Simulation summary

* tetragonal HfO$_{2}$, (100) surface plane, film 7.1 angstroms in thickness: revPBE electron affinity χ 1.72 eV; vs measured: HfO2 (phase not stated): electron affinity 2.5 eV
* STeZn$_{2}$ (P3m1, no. 156): r²SCANh calculated electronic band gap 1.25 eV; vs measured: ZnS0.5Te0.5 (alloy): band gap 2.36 eV
* Pb$_{3}$S$_{2}$Se (P$\bar{3}$m1, no. 164), (11$\bar{2}$0) surface plane, film 6.3 angstroms in thickness: DFT (LDA) avg. NN distance r$_{NN}$ 2.856 Å, extent of the slab's atomic coordinates along the surface normal 4.141 Å, shortest interatomic distance 2.834 Å
* In$_{2}$O$_{3}$S$_{3}$V$_{2}$ (C2, no. 5), Cl$_\text{S}$ (4-fold site), 16.7% Cl-doped: HSE03 total magnetic moment per cell 8.459 Bohr magnetons, maximum site-projected spin moment 1.577 Bohr magnetons
* Al$_{4}$CuRu (I422, no. 97), (100) surface plane, film 11.9 angstroms in thickness: DFT-PBEsol density of states N(E) averaged over approximately E$_{F}$ ± 0.2 eV 0.515 states/eV per atom
* La$_{2}$O$_{2}$Te (I4/mmm, no. 139): SevenNet-l3i5 (machine-learned potential) average volume per atom 22.6 A^3/atom; vs measured: volume 22.26 Å³/atom (diffraction)
* Si$_{2}$Sn (I$\bar{4}$m2, no. 119), (100) surface plane, hydrogen-terminated film, 6.1 Å thick: DFT (LDA) (remark: doubtful: it includes the strain energy of another functional's geometry) excess energy per unit surface area vs. the bulk and free H$_{2}$ molecules 0.177 J/m^2
* CoCu (P-6m2), (11-20) surface, 7.5 Å film: DFT-PBEsol density of states N(E) averaged over approximately E$_{F}$ ± 0.2 eV 1.116 states/eV per atom, electron spin polarization in an energy window around E$_{F}$ -68.52 %, maximum site-projected spin moment 1.834 Bohr magnetons